We ran DFT (PBEsol) on a (001)-oriented Ni8Sn2Sb surface [Immm] (5.5 Å thick) and found that its surface formation energy is 2.0 J/m².

We ran r2SCAN meta-GGA on AgCo3IrAl3 [P4mm] and found that its density of states N(E) averaged over approximately E_F ± 0.4 eV is 0.432 states/eV per atom, its electron spin polarization in an energy window around E_F is -32.84 % and its maximum site-projected spin moment is 2.035 μ_B.

We ran SevenNet-0+D3(BJ) (machine-learned potential) on scandium sesquiselenide [R-3m] and found that its frequency of the lowest Γ-point optical mode (negative values denote imaginary frequencies) is 64.19 cm⁻¹.

We ran DFT-LDA on a nanosheet of β-arsenic(III) telluride [R-3m] (2-layer stack) and found that its calculated energy band gap is 0.3 eV. When bulk As2Te3 (C2/m) is measured, the band gap is 0.43 eV.

When a neutral Ga vacancy in CuGaAl [P4/nmm] (24-atom cell) is calculated with r2SCAN meta-GGA, the mean radial shift ⟨Δr⟩ of the defect's first neighbours (negative if inward) is 0.013 angstrom and the greatest distance moved by any host atom is 0.032 angstrom.

When Rh4Cu3NiAl4 [Amm2] is calculated with SevenNet-l3i5 (machine-learned potential), the bulk modulus K is 79 GPa.

When a (0001) thin film of Ca3Mg4Y2 (about 10 Å thick, orientation given in the ordered crystal's axes, with strontium in place of the outermost calcium) is calculated with LDA (VWN), the density of states N(E) averaged over approximately E_F ± 0.2 eV is 1.058 states/eV per atom.

We ran r2SCAN+rVV10+SOC on the (110) surface of BaCd2 [Imma] (11.0 Å film) and found that its density of states N(E) averaged over approximately E_F ± 0.2 eV is 0.752 states/eV per atom.

When Nb4Mn4Ni4AlGa3 [P-43m] is calculated with r2SCAN-L (remark: doubtful: it includes the strain energy of another functional's geometry), the formation enthalpy is -0.2 eV per atom.

When the Bi_Sn defect (site 3 of 3) in Ru5Sn7 [I4mm] (with 4.76% bismuth) is calculated with DFT (PBEsol) (remark: doubtful: the average over energy may be far from the value at the Fermi level itself, and can even change the other way), the density of states N(E) averaged over approximately E_F ± 0.4 eV is 0.707 states/eV per atom.

We ran DFT (PBEsol) on a (11-20)-oriented InCuGa2O4 surface [P-6m2] (4.5 Å thick) and found that its E_vac − E_VBM is 4.6 eV.

When the V_Cr⁰ defect (6-fold site) in CuCr5Se8 [I-4m2] (28-atom simulation cell) is calculated with DFT (PBEsol), the density of states N(E) averaged over approximately E_F ± 0.4 eV is 0.376 states/eV per atom, the electron spin polarization in an energy window around E_F is 79.72 %, the total spin moment m_s of the cell is 24 μ_B and the maximum site-projected spin moment is 2.965 μ_B.

We ran rev-vdW-DF2 on Bi5SbSe3Te6 [Cm] (remark: doubtful: the gap is so narrow that the bands may be inverted) and found that its average electron effective mass is 0.10 m0.

When the V_Cu⁰ defect (site 3 of 5) in PtCu5 [Cm] (36-atom supercell, Cu-rich conditions) is calculated with r2SCAN+SOC (remark: doubtful: it includes the strain energy of another functional's geometry), the E_f is 1.1 eV.

When the V_Rh⁰ defect (site 1 of 3) in Sr2Rh4Sn3Bi [P-4m2] (relative to the pure elements, supercell of 30 atoms) is calculated with DFT (PBEsol), the E_f is 0.8 eV.

We ran BEEF-vdW on the W_Ti defect in TiMo2Si2C5 [R3m] (1 of 4 replaced) (remark: doubtful: it includes the strain energy of another functional's geometry) and found that its substitution energy is 1.1 eV.

When the V_Ga⁰ defect (site 2 of 5) in InGa5PAs5 [Pm] (relative to the pure elements, supercell of 24 atoms) is calculated with r2SCAN+D4 (remark: doubtful), the E_f is 3.6 eV.

We ran HSEsol on the N_i⁰ defect in CaPtAuAl2 [P4/nmm] (30-atom simulation cell) and found that its density of states N(E) averaged over approximately E_F ± 0.4 eV is 0.373 states/eV per atom.

We ran OFR2 on the V_Si⁰ defect (site 1 of 3) in MoSiC2 [P1] (relative to the pure elements, supercell of 24 atoms) (remark: doubtful: it includes the strain energy of another functional's geometry) and found that its E_f is 4.7 eV.

We ran HSE06 hybrid DFT on the Sb_S defect in Pb4SSe3 [P-1] (1 of 4 replaced) (remark: doubtful: it includes the strain energy of another functional's geometry) and found that its substitution energy is 2.0 eV.

We ran DFT (PBEsol) on the Sn_Si⁰ defect (site 5 of 12) in Sn3GeSi12 [Cm] (relative to the pure elements, supercell of 32 atoms) (remark: doubtful: it relaxed to a cell whose proportions differ from the given one's by over 8%) and found that its E_f is 0.6 eV.

We ran r2SCAN+D3(BJ) on the Al_Sn defect (site 1 of 2) in Sn2GeSSe5 [P3m1] (1 of 8 replaced) and found that its lattice constant a is 3.692 angstrom, its unit-cell edge length c is 18.57 angstrom, its avg. dopant–NN distance (6 neighbors) is 2.572 angstrom and its change in cell volume per atom is -1.426 %.

We ran DFT (PBEsol) on Ti6Pb2O [P-3m1] and found that its formation enthalpy is -0.8 eV per atom.

We ran PET-OMat-S (machine-learned potential) on the (001) surface of Au6CuIn2 [P42/mnm] (4.0 Å film) and found that its surface formation energy is 0.7 J/m².

When the Y_Ba defect in Ba2Ti6O13 [C2/m] (1 of 4 replaced) is calculated with r2SCAN meta-GGA (remark: doubtful: the result may have an error that comes from the set-up or the analysis), the avg. dopant–NN distance (11 neighbors) is 2.671 angstrom.

We ran SCAN+rVV10 on a (110)-oriented RaSrCdSb2 surface [Cmc21] (9.4 Å thick) and found that its calculated lowest direct bandgap is 1.016 eV.

We ran r2SCAN+SOC on the Pd_Au⁰ defect in La5Pd2Au [I4/mcm] (32-atom simulation cell) and found that its density of states N(E) averaged over approximately E_F ± 0.4 eV is 1.046 states/eV per atom.

We ran TASK on the Cr_Cd defect in wurtzite cadmium(II) selenide (1 of 18 replaced) (remark: doubtful) and found that its calculated largest gap near E_F is 0.967 eV. When undoped CdSe (P63mc) is measured, the band gap is 1.74 eV (300 K).

We ran DFT (PBEsol) on a (11-20)-oriented BaIrIn2 surface [R3m] (7.0 Å thick) and found that its surface formation energy is 0.7 J/m².

When the Mn_Mg defect (next to 5 Au, 3 In and 6 Mg) in Mg4Au3In [R-3m] (with 6.25% manganese) is calculated with HISS, the density of states N(E) averaged over approximately E_F ± 0.4 eV is 0.254 states/eV per atom, the electron spin polarization in an energy window around E_F is -8.37 %, the total spin moment m_s of the cell is 4.04 μ_B and the maximum site-projected spin moment is 4.543 μ_B.

When the (11-20) surface of V6WO12 [R-3] (8.9 Å film) is calculated with HSE06 hybrid DFT (remark: doubtful: it includes the strain energy of another functional's geometry), the surface formation energy is 0.9 J/m².

When a (001) film of Ta10Nb (about 7 Å thick ({510} on the underlying cubic axes), with V for the outermost Ta) is calculated with vdW-DF3-opt1, the density of states N(E) averaged over approximately E_F ± 0.2 eV is 1.141 states/eV per atom.